Computed values

Formula & Symmetry & System & Method & Remark & Result & observed \\
\hline
ordered Na0.5Li2.5P & P3m1 & - & AM05 & - & mean electron effective mass 0.35 electron masses & - \\
Cd3In & Immm & - & r2SCAN & - & density of states within about 0.2 eV of the Fermi level 0.288 states/eV per atom; mean Fermi velocity 13.25 10⁵ m/s & - \\
Ni2In3 & P-3m1 & on the lattice of Pd2In3 & PBEsol & - & mean distance to the nearest neighbour 2.698 Å; mean distance from the Ni site to its 11 nearest neighbours 2.846 Å & - \\
In4Br7 & R-3m & - & PBEsol & - & volume 34.0 Å³ per atom & volume = 35.09 Å³/atom (diffraction) \\
La2Sb & I4/mmm & -0.8% biaxial strain in the (001) plane & r2SCAN & - & density of states within about 0.2 eV of the Fermi level 1.182 states/eV per atom & - \\
Pb3Se2Te & P-3m1 & -1.5% biaxial strain in the (0001) plane & PBEsol & without LO-TO splitting & highest zone-center phonon frequency 146 cm⁻¹ & - \\
ordered TiSnS3.5Se0.5 & P3m1 & +2.4% uniaxial strain along [1-100] & r2SCAN+rVV10 & - & theoretical band gap 0.18 eV & - \\
Suzuki phase Na6MnCl8 & - & - & PBE & - & formation energy -1.71 eV per atom & - \\
RuIrSi4 & R-3m & - & r2SCAN & - & density of states within about 0.2 eV of the Fermi level 0.366 states/eV per atom & - \\
LaAgNi & P-6m2 & - & LDA & doubtful: it includes the strain energy of another functional's geometry & formation energy -0.13 eV per atom & - \\
Cu6AlGe & Pmm2 & - & PBEsol+D3 & doubtful: it includes the strain energy of another functional's geometry & formation energy -0.14 eV per atom & - \\
AgCrMnO4 & Cmcm & - & PBE+U & - & formation energy -1.53 eV per atom & - \\
SnSi2C3 & Cm & +1.5% biaxial strain in the (001) plane, other dimensions held & r2SCAN & - & mean electron effective mass 0.32 electron masses & - \\
RuNbN2 & I41/amd & - & LDA & - & density of states within about 0.2 eV of the Fermi level 0.625 states/eV per atom & - \\
ordered Zn2Ge0.5Si0.5O4 & P3m1 & - & PBEsol & - & volume 10.9 Å³ per atom & - \\
rhombohedral cesium germanium bromide & - & -1% biaxial strain in the (0001) plane & PBE & without LO-TO splitting & highest zone-center phonon frequency 175 cm⁻¹ & unstrained CsGeBr3 (R3m): highest zone-centre phonon = 160 cm⁻¹ (powder, unpolarised Raman) \\